Computed values

Experiment gives unstrained Ba3V2O8 (R-3m) an optical gap of 3.57 eV (powder, diffuse reflectance edge). hybrid DFT (HSE06) predicts that Ba3V2O8 [R-3m, #166] (+1% equibiaxial strain in (0001)) has a computed Eg^dir of 5.594 eV, a strain energy of 1.023 meV per atom and a mean in-plane stress σ∥ (positive = tensile) of 1.185 GPa.
PBEsol+SOC gives AmCl3 [P63/m, #176] (remark: doubtful) a density of electronic states g(E) within roughly 0.2 eV on either side of the Fermi level of 1.647 states/eV per atom.
DFT (r2SCAN) gives Nb2Ni2In [P4/mbm] a volume of 15.4 Å^3/atom.
In the lab, unstrained Ag3CuS2 (I41/amd) shows a volume of 18.41 Å³/atom (diffraction). SevenNet-0 (machine-learned potential) gives Ag3CuS2 [I41/a, #88] (+0.8% equibiaxial strain in (001)) a volume of 20.6 Å^3/atom.